Simulation summary

When a (001)-oriented surface of Cu4As7TeO24 (#5) is calculated with RPBE (remark: relaxed again to a c axis 7% longer than its try's), the O adsorption energy (RPBE) is 3.53 eV, the RPBE adsorption energy of OOH is 3.91 eV and the O adsorption energy minus OOH adsorption energy (RPBE) is -0.38 eV.
We ran r2SCAN meta-GGA on the Ac-Sn compound AcSn3 (#194) and found that its volume per atom is 30.1 A^3/atom.
We ran r2SCAN+rVV10 on kyanite (Al2SiO5) (P-1) and found that its calculated energy band gap is 6.63 eV. When Al2SiO5 (P-1) is measured, the band gap is 9.4 eV (kyanite, 300 K, normal-incidence specular reflectance).
When Na12V4O15(O2) (#1) is calculated with r2SCAN meta-GGA, the depth of the hole polaron level is 2.79 eV and the STH binding energy is 1.43 eV.
When CoNi2H (cobalt nickel hydride) (#164) (double counting: fixed, kelvin: 600) is calculated with r2SCAN+DMFT at 600 K with a fixed double counting, paramagnetic, the E_g (DMFT, paramagnetic) is 0.0 eV.
When the (10-110) surface of CaHf4CN4 (R-3m) is calculated with r2SCAN meta-GGA, the r²SCAN adsorption energy E_ads of molecularly adsorbed NH3 is -0.91 eV.
We ran the study of doping limits (r2SCAN+rVV10, against HSE06's band edges) on WBSe3 (#164) and found that its CBM energy minus n-type Fermi-level pinning energy is -0.85 eV and its p-type pinning level E_pin − E_VBM is -2.92 eV.
We ran r2SCAN meta-GGA on CaZnMoO5 (calcium zinc molybdenum oxide) (#12) and found that its electron self-trapping energy is 1.03 eV, its energy of the self-trapped electron level below the conduction band edge is 2.15 eV and its self-trapping energy of a metal- or metalloid-centered electron polaron is 1.03 eV.
We ran r2SCAN meta-GGA on ZnIn2Se4 (Fd-3m) and found that its volume per atom is 24.9 A^3/atom. As measured, ZnIn2Se4 (I-4) has a volume of 26.60 Å³/atom (diffraction).
When SrO (strontium oxide) (#194) is calculated with HSE06 hybrid DFT, the ΔE_f is -2.73 eV per atom. As measured, SrO (Fm-3m) has a formation enthalpy of -592 kJ/mol (298 K, Kubaschewski thermochemical tables).
When a (001)-oriented surface of Nb7Co6Pt2Au4Hg2Sn7 (#38) is calculated with RPBE, the O adsorption energy (RPBE) is 2.28 eV, the RPBE adsorption energy of OOH is 4.21 eV and the O adsorption energy minus OOH adsorption energy (RPBE) is -1.93 eV.
We ran r2SCAN meta-GGA on Zr5C4 (zirconium carbide) (#12) and found that its volume per atom is 14.6 A^3/atom.